DFT results

dolomite-type barium titanium borate / DFT (r2SCAN) / volume 12.0 Å³/atom; vs expt.: volume 11.92 Å³/atom (diffraction)
Mg2V3O8 [P63mc] / r2SCAN+U shifted to the HSE06 gap / refractive index at 589 nm (across c) 2.60 / refractive index at 589 nm (along c) 2.05
CsRb3Na2I6 [C2/m] / r2SCAN+rVV10 / nearest neighbours (Na–I) 3.24 Å / nearest neighbours (Rb–I) 3.49 Å / nearest neighbours (Cs–I) 3.66 Å
Tb2Ni2In [Cmmm] / DFT (r2SCAN) / colour CIELAB (L*) 78 / colour CIELAB (a*) 2 / colour CIELAB (b*) 3 / colour CIELAB (C*) 4
AcNiReO6 [P312] / r2SCAN+U / other spins edge below the valence band top 0.44 eV / other spins edge above the conduction band bottom 0.07 eV
KLiPa2S6 [R3] / hybrid DFT (HSE06) / theoretical band gap 2.53 eV
TaRu3 [Pm-3m] / DFT (r2SCAN) / states at the Fermi level per eV per atom of its element (Ta 5d) 0.52 / states at the Fermi level per eV per atom of its element (Ru 4d) 1.03
KIn3I8 [C2/m] / r2SCAN+rVV10 / field gradient Vzz (K) -1.18 ×10²¹ V/m² / field gradient's asymmetry (K) 0.30 / quadrupole coupling size (K) 1.72 MHz / highest NQR line (K) 0.873 MHz
Co5Zn2AlB2 [P4/mbm] / DFT (r2SCAN) / colour CIELAB (L*) 76 / colour CIELAB (a*) 1 / colour CIELAB (b*) 9 / colour CIELAB (C*) 9
Rb4MgU3O12 [Im-3m] / DFT (r2SCAN) / field gradient Vzz (Rb) -0.50 ×10²¹ V/m² / field gradient's asymmetry (Rb) 0.00 / quadrupole coupling size (Rb) 1.61 MHz / highest NQR line (Rb) 0.806 MHz / field gradient Vzz (Mg) 0.00 ×10²¹ V/m² / field gradient Vzz (U) 24.0 ×10²¹ V/m²
Sc2Ni5GaB2 [P4/mbm] / DFT (r2SCAN) / formation energy -0.52 eV/atom
Co4Au2Si7 [C2/m] / DFT (r2SCAN) / formation energy -0.28 eV/atom